According to r2SCAN, rock-salt SnTe in Fm-3m has an a of 6.375 Å, a ρ of 6.315 g/cm^3, an average nearest-neighbour interatomic distance of 3.187 Å and a minimum pair distance r_min around Sn sites of 3.187 Å. Measurements on it find a = 6.285 Å (NaCl type (B1)) and a density of 6.4 g/cm³ (rock salt, 300 K).
According to PBE, TaAs in P-62m has a ρ of 10.48 g/cm^3, an average nearest-neighbour interatomic distance of 2.539 Å, an a of 6.517 Å, a c-axis lattice parameter of 3.308 Å and a ⟨d_NN⟩ (As site, 5-fold coordination) of 2.594 Å.
According to PBE+D3(BJ), trigonal TiS2 (titanium disulfide) in P-3m1 has a volume of 17.9 A^3/atom. In the lab, it shows a volume of 19.14 Å³/atom (diffraction).
According to r2SCAN, orthorhombic Ga3AlN4 in Amm2 (uniaxial strain ∥ [010]: +1%) has a volume of 11.2 A^3/atom.